HSE06 run on SrYCuTe3 (Pnma) finished: theoretical minimum vertical gap between the valence and conduction bands = 1.25 eV, theoretical band gap including spin-orbit coupling = 0.99 eV
r2SCAN run on TiSi2O6 (C2) finished: elastic shear modulus = 26 GPa, Young's modulus = 57 GPa
r2SCAN run on Ti3SbN (Pm-3m) finished: elastic shear modulus = 74 GPa, Young's modulus = 192 GPa
HSE06+D3 run on CdGa4As4S (R3m) finished: theoretical minimum vertical gap between the valence and conduction bands = 1.47 eV, theoretical band gap including spin-orbit coupling = 1.36 eV, crystal density = 5.34 g/cc, decomposition energy (negative if stable) = 10 meV per atom
r2SCAN run on Sr6BeSi6O18 (P1) finished: magnetization M = 0.00 Bohr magnetons per atom
r²SCANh run on Y8BiSc18N27 (P-3m1) finished: crystal density = 5.20 g/cc, decomposition energy (negative if stable) = 96 meV per atom
r2SCAN run on KGeAs (P6_3mc) finished: elastic shear modulus = 24 GPa, Young's modulus = 58 GPa
r2SCAN run on Nb2CCl2 MXene (P-3m1) finished: V/N = 17.8 A^3/atom
r2SCAN run on YTa3C4 (Cmmm) finished: elastic shear modulus = 205 GPa, Young's modulus = 493 GPa
RPBE run on (10-1) NiRhP6 surface (C2/m) finished: DFT-RPBE adsorption energy E_ads of N = 0.26 eV
r2SCAN run on TaNi6Al (P6_3/mmc), interstitial Zn finished: change in total cell magnetisation on addition of one zinc atom = 0.00 μB
r2SCAN run on β-CsBiS2 finished: formation enthalpy = -0.89 eV atom⁻¹
r²SCAN+rVV10 run on Ba2HfTiO6 (Fm-3m) finished: elastic shear modulus = 115 GPa, Young's modulus = 285 GPa
r2SCAN run on Fe3PtSb8 (P2/m) (remark: the magnetic order is undecided) finished: magnetization M = 0.00 Bohr magnetons per atom
r²SCAN+U run on pyrochlore Y2V2O7 finished: elastic shear modulus = 97 GPa, Young's modulus = 253 GPa
r²SCAN+rVV10 run on As16S17 (P2) finished: magnetization M = 0.00 Bohr magnetons per atom
HSE06+D3 run on chalcopyrite zinc germanium arsenide (I-42d) finished: theoretical energy band gap = 1.27 eV [experiment: band gap 1.15 eV]
r2SCAN run on Ba5Pd2 (C2/c) finished: formation enthalpy = -0.36 eV atom⁻¹
r²SCAN+rVV10 run on Na2PdF4 (P2_1/c) finished: crystal density = 4.14 g/cc, decomposition energy (negative if stable) = -28 meV per atom, E_coh per atom = 3.82 eV atom⁻¹
HSE06 run on Pb7Ni8TiI8O48 (P1) (remark: the magnetic order is undecided) finished: maximum local magnetic moment = 1.71 μB, magnetisation μ0M = 0.00 T, energy gain of the FM state over the most stable alternative spin configuration = -1 meV per magnetic atom
r²SCANh run on Cd12Zn3GeS16 (I-43m) finished: formation enthalpy = -0.80 eV atom⁻¹
r2SCAN run on In12V3SbO28 (P1), no spin finished: formation enthalpy = -1.94 eV atom⁻¹
r²SCAN+rVV10 run on Al2SbAs (I-42d) finished: crystal density = 4.04 g/cc, decomposition energy (negative if stable) = 18 meV per atom, E_coh per atom = 3.74 eV atom⁻¹
r²SCAN+rVV10 run on (11-20) KMo3Te3 surface (P6_3/m) finished: E_surf = 0.34 J/m^2
r²SCAN+U run on terbium manganite (Pnma) (remark: 4f moments left out) finished: maximum local magnetic moment = 3.34 μB, magnetisation μ0M = 0.82 T, energy gain of the FM state over the most stable alternative spin configuration = 4 meV per magnetic atom
r2SCAN run on Ti4TaAl3 (P4/mmm) finished: V/N = 16.4 A^3/atom
HSE06 run on chalcopyrite lithium indium diselenide finished: theoretical minimum vertical gap between the valence and conduction bands = 2.60 eV, theoretical band gap including spin-orbit coupling = 2.48 eV [experiment: LiInSe2 (Pna21): band gap 2.85 eV, band gap 2.86 eV]
the study of a defect (r²SCAN, against HSE06's band edges) run on MgZnSeS (P3m1), P replacing S finished: defect formation energy at mid-gap under the most favorable growth conditions = 1.28 eV
HSE06 run on lead phosphate (C2/c) finished: V/N = 15.8 A^3/atom [experiment: volume 13.94 Å³/atom (298 K, diffraction)]
r2SCAN run on (100) Ag2BeSiO4 surface (I-4) finished: ionization potential (IP) = 5.78 eV
r2SCAN run on Fe2P-type Pt2Ge (P-62m) finished: magnetization M = 0.00 Bohr magnetons per atom
r²SCAN+rVV10 run on CaInO2Cl (C2/m) finished: formation enthalpy = -2.43 eV atom⁻¹